Relaxed structures from a DFT study of Nb on Pb's site in PbZrO3 (Pbam)

They can include metastable forms and reference structures, such as a clean host or a free molecule. Learned potentials proposed many of the starting structures, and made any amorphous part.

A periodic cell (NbO48Pb15Zr16, charge -3, net moment 2 μB), relaxed in DD-RSH-CAM:
80
Lattice="-5.9157 0 8.2202 5.9157 0 8.2202 0 11.8259 0" pbc="T T T"
O 0.279 2.683 1.914
O -0.153 8.915 1.971
O -0.101 11.611 2.017
Zr -1.478 1.525 2.073
Zr 1.353 4.457 2.081
O -0.094 5.849 2.074
Zr -1.42 7.372 2.071
O -1.246 1.129 4.104
Nb 0.385 2.629 4.106
Pb -1.739 4.436 4.112
O 1.806 4.362 4.108
O -1.713 7.52 4.107
Pb 1.824 7.703 4.112
O 1.262 10.172 4.108
Pb -1.098 10.57 4.121
O -2.833 3.029 5.989
O 2.792 8.736 6.027
O 2.95 0.026 6.106
Zr -1.484 1.518 6.137
Zr 1.35 4.459 6.134
O -0.106 5.839 6.141
Zr -1.415 7.379 6.148
Zr 4.386 1.411 6.183
O 3.247 3.136 6.181
O -3.125 8.772 6.177
O -0.147 8.918 6.234
Zr 1.603 10.42 6.151
Zr -4.377 10.457 6.194
O -0.121 11.598 6.179
O -2.917 11.796 6.209
O 0.276 2.678 6.301
O 2.904 5.884 6.474
O -3.098 6.018 6.457
Pb 4.051 4.51 7.947
Pb -1.113 10.326 7.877
Pb -4.711 1.798 8.131
Pb -4.036 7.499 8.141
O -1.257 1.385 8.229
O 4.667 1.417 8.197
O -4.298 4.145 8.198
O 1.629 4.135 8.227
O -1.677 7.584 8.235
O 4.242 7.57 8.2
O -4.609 10.266 8.227
O 1.283 10.278 8.208
Pb 1.212 1.793 8.29
Pb 1.89 7.463 8.29
Pb -1.849 4.5 8.499
Pb 4.817 10.314 8.562
O -3 5.88 9.958
O 2.825 5.998 9.958
O 0.218 2.764 10.147
O -0.116 5.801 10.115
Zr -1.521 1.438 10.247
O -2.687 3.127 10.234
O 2.782 8.767 10.236
Zr 1.578 10.451 10.226
O 3.018 11.788 10.201
Zr 1.456 4.498 10.306
Zr -1.411 7.376 10.282
Zr -4.311 10.43 10.288
O 3.085 3.03 10.431
O -3.126 8.735 10.418
O -2.92 11.819 10.367
O -0.103 8.882 10.465
O -0.024 11.749 10.527
Pb -1.007 10.328 12.215
O -1.242 1.774 12.326
O 1.116 4.203 12.325
O -1.776 7.231 12.328
O 1.456 10.151 12.321
Pb 1.152 1.785 12.375
Pb -1.716 4.167 12.363
Pb 1.805 7.83 12.355
O -0.012 11.779 14.15
O -0.047 8.845 14.221
Zr 1.456 4.519 14.352
Zr -1.401 7.402 14.371
O 0.238 2.756 14.476
O -0.128 5.794 14.512

A periodic cell (NbO48Pb15Zr16, charge -4, net moment 1 μB), relaxed in DD-RSH-CAM with forces of up to 0.11 eV/Å left:
80
Lattice="-5.9157 0 8.2202 5.9157 0 8.2202 0 11.8259 0" pbc="T T T"
O 0.317 2.675 1.911
O -0.053 5.891 2.037
Zr -1.439 7.377 2.007
O -0.159 8.934 1.959
Zr -1.482 1.583 2.103
Zr 1.354 4.471 2.059
O -0.118 11.613 2.057
O -1.238 1.118 4.128
Nb 0.29 2.701 4.095
O 1.822 4.33 4.085
O -1.669 7.513 4.098
Pb 1.816 7.718 4.075
O 1.261 10.14 4.116
Pb -1.135 10.581 4.071
Pb -1.687 4.472 4.182
O -2.849 2.992 6.038
Zr 1.287 4.447 6.101
Zr -1.433 7.341 6.122
O 2.722 8.686 6.08
O 2.985 11.811 6.094
Zr 4.385 1.411 6.201
Zr -1.482 1.484 6.181
O 3.215 3.111 6.227
O -3.094 8.792 6.194
Zr -4.357 10.417 6.201
Zr 1.578 10.437 6.154
O -0.136 11.572 6.19
O -2.936 11.787 6.183
O 0.265 2.648 6.284
O -0.153 8.9 6.283
O 2.932 5.887 6.441
O 0.106 6.056 6.413
O -3.073 6.025 6.549
Pb 4.009 4.498 7.946
Pb -1.132 10.241 7.876
Pb 1.779 7.401 7.952
Pb -4.671 1.793 8.131
O -1.387 1.385 8.239
O 4.711 1.376 8.198
O -4.302 4.145 8.192
O 1.58 4.213 8.202
Pb -4.015 7.442 8.191
O 4.258 7.548 8.178
O -4.63 10.331 8.231
O 1.296 10.265 8.209
O -1.672 7.63 8.253
Pb 1.351 1.85 8.422
Pb -1.784 4.446 8.535
Pb 4.797 10.365 8.58
O -2.995 5.897 9.953
O 2.84 5.978 10.043
O 0.147 2.799 10.107
O 2.893 2.855 10.064
O -0.135 5.784 10.145
Zr -1.517 1.413 10.241
O -2.674 3.146 10.247
Zr 1.574 10.447 10.216
O 3.033 11.767 10.226
Zr 1.477 4.508 10.319
Zr -1.388 7.389 10.278
O 2.825 8.803 10.336
Zr -4.321 10.431 10.287
O -2.955 0.009 10.397
O -3.138 8.736 10.404
O -0.067 8.872 10.457
O -0.013 11.775 10.526
Pb 1.843 7.816 12.21
O -1.254 1.794 12.341
Pb -1.708 4.141 12.324
O 1.112 4.18 12.317
O -1.776 7.287 12.328
O 1.429 10.152 12.322
Pb -0.985 10.321 12.309
Pb 1.127 1.743 12.434
O 0.001 11.797 14.081
O -0.1 8.913 14.22
Zr 1.508 4.506 14.338
Zr -1.359 7.381 14.369
O 0.238 2.761 14.473
O -0.066 5.828 14.486

A periodic cell (NbO48Pb15Zr16, charge -5), relaxed in DD-RSH-CAM with forces of up to 0.15 eV/Å left:
80
Lattice="-5.9157 0 8.2202 5.9157 0 8.2202 0 11.8259 0" pbc="T T T"
O 0.063 6.038 1.81
O 0.34 2.625 1.923
Zr -1.427 7.378 2.028
O -0.179 8.95 1.956
O -0.107 11.608 2.017
Zr -1.472 1.571 2.095
Zr 1.276 4.469 2.093
O -1.187 1.062 4.107
Nb 0.249 2.725 4.105
O 1.848 4.303 4.106
Pb -1.661 4.436 4.104
O -1.657 7.501 4.106
Pb 1.819 7.72 4.1
O 1.264 10.145 4.106
Pb -1.132 10.572 4.109
O 2.753 8.708 6.022
Zr -1.474 1.567 6.121
Zr 1.279 4.458 6.119
O -3.109 8.781 6.114
O 2.992 11.803 6.064
Zr 4.388 1.422 6.22
O 3.216 3.125 6.216
Zr -1.424 7.362 6.169
Zr -4.343 10.43 6.209
Zr 1.588 10.434 6.153
O -0.11 11.596 6.191
O -2.871 11.735 6.181
O 0.335 2.621 6.29
O -3.044 2.84 6.306
O -0.178 8.94 6.261
O 0.076 6.041 6.414
O 2.933 5.885 6.468
O -3.085 6.008 6.525
Pb -1.142 10.368 7.842
Pb 4.083 4.487 7.89
Pb -4.558 1.854 8.047
Pb 1.837 7.369 8.116
O -1.316 1.373 8.226
O 4.607 1.368 8.206
O -4.364 4.177 8.221
O 1.562 4.184 8.213
O 4.229 7.612 8.169
O -4.6 10.286 8.226
O 1.312 10.283 8.204
Pb -4.063 7.374 8.285
O -1.69 7.615 8.261
Pb 1.349 1.836 8.394
Pb -1.817 4.475 8.563
Pb 4.763 10.39 8.597
O 2.833 6.006 9.909
O -2.983 5.881 9.969
O 0.156 2.804 10.139
O 2.871 2.838 10.119
O -0.1 5.809 10.133
Zr -1.521 1.411 10.214
O -2.691 3.121 10.222
Zr 1.569 10.429 10.222
O 3.052 11.729 10.236
Zr 1.517 4.501 10.326
Zr -1.374 7.393 10.283
O 2.81 8.786 10.325
Zr -4.329 10.431 10.275
O -3.158 8.713 10.411
O -2.931 11.807 10.371
O -0.092 8.899 10.458
O 0.015 11.802 10.54
Pb 1.085 1.736 12.339
O -1.265 1.781 12.326
Pb -1.728 4.136 12.311
O 1.084 4.181 12.33
O -1.772 7.265 12.328
Pb 1.865 7.834 12.323
O 1.423 10.159 12.325
Pb -0.979 10.33 12.337
O 0.01 11.803 14.1
O -0.097 8.906 14.188
Zr 1.512 4.499 14.331
Zr -1.371 7.391 14.37
O 0.157 2.797 14.502
O -0.09 5.818 14.522

A periodic cell (NbO48Pb15Zr16, charge -2, net moment 3 μB), relaxed in DD-RSH-CAM with forces of up to 0.11 eV/Å left:
80
Lattice="-5.9157 0 8.2202 5.9157 0 8.2202 0 11.8259 0" pbc="T T T"
O 0.308 2.656 1.973
Zr 1.397 4.49 2.038
O -0.152 8.897 1.959
O -0.126 11.592 2.004
O -0.096 5.819 2.104
Zr -1.418 7.348 2.081
O -1.182 1.154 4.102
Nb 0.434 2.573 4.114
O 1.812 4.29 4.104
Pb -1.7 4.413 4.119
O -1.728 7.537 4.105
Pb 1.815 7.737 4.115
O 1.254 10.173 4.107
Pb -1.092 10.578 4.115
O -2.818 3.03 5.979
O 2.79 8.749 6.02
O 2.945 0.033 6.112
O -0.11 5.816 6.111
Zr -1.421 7.363 6.135
O -2.962 0.011 6.172
Zr 4.381 1.414 6.181
Zr -1.534 1.476 6.179
O 3.268 3.154 6.194
Zr 1.384 4.499 6.162
O -3.127 8.784 6.178
O -0.144 8.899 6.242
Zr -4.394 10.445 6.19
Zr 1.593 10.429 6.156
O -0.142 11.584 6.196
O 0.302 2.66 6.262
O 2.914 5.873 6.424
O -3.107 6.028 6.435
Pb 4.104 4.511 7.937
Pb -1.092 10.243 7.909
Pb -4.038 7.515 8.099
O -1.269 1.435 8.216
O 4.664 1.476 8.208
Pb -4.714 1.798 8.171
O -4.357 4.147 8.208
O 1.624 4.154 8.207
O -1.683 7.587 8.224
O 4.233 7.557 8.207
O -4.615 10.266 8.221
O 1.285 10.262 8.212
Pb 1.194 1.786 8.268
Pb 1.874 7.507 8.354
Pb 4.822 10.237 8.545
Pb -1.726 4.492 8.565
O -2.997 5.872 9.971
O 2.808 6.012 9.994
O 0.199 2.801 10.116
O -0.134 5.788 10.089
O -2.677 3.14 10.211
O 2.782 8.777 10.234
Zr 1.548 10.457 10.236
O 2.99 11.817 10.221
Zr -1.521 1.434 10.26
Zr 4.388 1.485 10.252
Zr 1.464 4.489 10.317
Zr -1.416 7.389 10.281
Zr -4.316 10.438 10.28
O -2.945 0.02 10.351
O 3.104 3.036 10.425
O -3.125 8.748 10.414
O -0.098 8.884 10.419
O -0.04 11.755 10.517
O -1.255 1.784 12.326
O 1.15 4.232 12.328
O -1.759 7.262 12.323
Pb 1.815 7.818 12.336
O 1.431 10.139 12.318
Pb -1.018 10.315 12.256
Pb 1.156 1.773 12.433
Pb -1.711 4.167 12.376
O -0.029 11.781 14.117
O -0.074 8.873 14.249
Zr 1.464 4.524 14.36
Zr -1.407 7.402 14.37
O 0.251 2.746 14.456
O -0.135 5.792 14.519

A periodic cell (NbO48Pb15Zr16, charge +3), relaxed in HSE06:
80
Lattice="-5.9157 0 8.2202 5.9157 0 8.2202 0 11.8259 0" pbc="T T T"
O -0.002 2.994 1.551
O -0.278 9.138 1.958
Zr -1.474 1.571 2.099
Zr 1.442 4.344 2.054
Zr -1.366 7.336 2.055
O 0.072 5.917 2.307
O 0.583 0.559 2.903
Pb 1.77 7.338 4.033
Pb -1.218 10.137 4.038
O 1.45 3.307 4.082
O -1.646 7.727 4.124
O 1.326 9.966 4.092
O -1.157 1.895 4.195
Pb -1.784 4.499 4.227
Nb 0.914 1.471 4.55
O 2.416 0.575 5.466
O -0.065 0.064 5.7
O 2.848 5.861 5.675
O -0.082 5.772 5.939
O -3.017 5.961 5.855
O -3.086 0.073 6.124
Zr 4.362 1.513 6.131
Zr 1.429 10.306 6.108
Zr -1.657 1.444 6.241
Zr 1.46 4.407 6.215
Zr -1.411 7.347 6.193
Zr -4.424 10.36 6.188
O 0.323 2.6 6.264
O -0.132 8.991 6.332
O -2.761 3.139 6.369
O 3.24 3.187 6.418
O -3.088 8.804 6.448
O 2.832 8.857 6.387
O 4.65 1.107 8.235
O -1.151 1.207 8.213
Pb -4.765 1.548 8.165
O 1.655 4.637 8.197
O -1.754 7.058 8.236
O 4.151 7.116 8.229
Pb -4.132 7.499 8.156
Pb 4.721 10.299 8.194
O 1.296 10.672 8.185
Pb 1.203 1.547 8.335
Pb -1.795 4.379 8.275
Pb 4.228 4.362 8.272
O -4.172 4.734 8.252
Pb 1.813 7.55 8.286
O -4.791 10.674 8.315
Pb -1.201 10.325 8.369
O -2.845 2.988 9.951
O 0.162 2.847 10.094
O 3.084 2.987 10.135
O -3.163 8.717 10.053
O 2.746 8.694 10.116
O -0.19 9.019 10.1
Zr -1.533 1.485 10.287
Zr 1.426 4.47 10.296
Zr -1.416 7.363 10.295
Zr -4.273 10.374 10.33
Zr 1.653 10.445 10.271
O -2.671 11.608 10.299
O 3.251 11.7 10.449
O 0.15 0.054 10.532
O 0.004 5.925 10.467
O 2.983 5.9 10.588
O -2.957 5.798 10.736
Pb 1.823 7.457 12.243
Pb -1.066 10.341 12.189
Pb 1.126 1.595 12.316
O -1.231 1.78 12.32
O -1.628 7.702 12.33
O 1.378 10.076 12.34
O 1.553 4.118 12.355
Pb -1.583 4.572 12.441
O -0.161 5.795 14.24
O -0.2 11.705 14.153
Zr 1.405 4.487 14.402
Zr -1.443 7.426 14.375
O 0.162 2.786 14.588
O -0.089 8.873 14.632
